[EAM (force field)] CuAl₄ (R-3m, no. 166): bulk modulus = 86 GPa
[DFT-HSE06] YCo4Sn (Cmmm): formation energy = -0.37 eV per atom
[DFT-HSE06] AcScSO₆ (P312, no. 149): calculated band gap = 4.30 eV
[DFT-r2SCAN] Cd5S4Se (R3m), at 4 GPa: volume = 24.5 Å³ per atom
[DFT (LDA)] ScInS3 (Cmc21): formation energy = -1.31 eV per atom
[B3PW91] ordered In₀.₅Ga₀.₅N (P-4m2, no. 115), at 20 gigapascals: calculated smallest direct gap = 2.182 eV [experiment: In0.5Ga0.5N (alloy, wurtzite, P63mc): band gap 1.75 eV (film, 295 K, optical absorption)]
[PBEsol+DMFT] HfMnRu₂ (P4/mmm, no. 123): largest lasting moment of a d shell in the paramagnet = 3.492 μB, largest instantaneous moment of a d shell = 3.689 μB
[DFT-PBEsol] Al2NP (P3m1): lowest optical phonon at the zone centre (negative if imaginary) = 145.5 cm⁻¹
[WC] digallium pentatelluride (I4/m, no. 87), (001) plane strained biaxially by -2.4%: calculated smallest direct gap = 0.511 eV [experiment: Ga2Te5 (I4/m): smallest direct gap 1.36 eV (film, optical absorption corrected for scattering)]
[DFT-HSE06] Nb5Fe (P4/mmm): formation energy = 0.05 eV per atom
[DFT-HSE06] LiZnSbO4 (I-4) (remark: doubtful): hole mass (harmonic mean over directions) = 1.611 m_e
[DFT-PBEsol] Mg₂Rh₄GaSi (P4/mmm, no. 123): bulk modulus = 187 GPa
[vdW-DF3-opt1] ordered Mg₀.₅Hg₀.₅S₀.₂₅Se₀.₇₅ (P3m1, no. 156): formation energy = -0.73 eV per atom
[DFT-PBEsol] NbWMo₄ (Cmm2, no. 35) (remark: without LO-TO splitting): highest zone-center phonon frequency = 260 cm⁻¹
[DFT-PBEsol] PtTiCuAl (P4₂/mmc, no. 131) (remark: without LO-TO splitting): highest zone-center phonon frequency = 366 cm⁻¹
[revM06] Tl₂SeBr₆ (I4/m, no. 87) (remark: doubtful: the step to a band edge, which was taken from another method's bands, may not hold here): calculated band gap = 3.66 eV
[HSE06+BSE] RbLaO₂ (P6₃/mmc, no. 194) (remark: doubtful): binding energy of the lowest direct exciton = 0.682 eV, refractive index at 589 nm with excitons = 1.962
[DFT-PBEsol] Ta3In (P4/mmm), +0.8% uniaxial strain along [001]: resistivity from phonons at 300 K (in the basal plane) = 21.90 μΩ cm, resistivity from phonons at 300 K (along c) = 47.40 μΩ cm, electron-phonon coupling constant λ = 0.317, electrons' mean free path at 300 K = 6.650 nm
[DFT-PBEsol] ordered TiTaSi₀.₂₅Ge₀.₇₅ (Amm2, no. 38): formation energy = -0.53 eV per atom
[PET-OMAD-S (machine-learned potential)] Rb₂AuCuSe₂ (C2/m, no. 12): bulk modulus = 17 GPa
[rSCAN] CaAuSi (Pmma, no. 51) (remark: doubtful: it includes the strain energy of another functional's geometry): formation energy = -0.62 eV per atom
[DFT-PBEsol] SrRhGeSi2 (I4mm): resistivity times mean free path, ρλ (in the basal plane) = 18.62 10⁻¹⁶ Ω m², resistivity times mean free path, ρλ (along c) = 15.25 10⁻¹⁶ Ω m², Poisson's ratio (Hill average) = 0.312, longitudinal speed of sound in a polycrystal = 5.259 km/s, transverse speed of sound in a polycrystal = 2.750 km/s, elastic Debye temperature = 347.2 K
[DFT-HSE06] Pb₂Zn₃Se₃Te₂ (R3m, no. 160), using the Cd₂Zn₃Se₃Te₂ cell parameters: calculated smallest direct gap = 1.409 eV
[TM] LaPd₂Si (R-3m, no. 166): volume = 19.7 Å³ per atom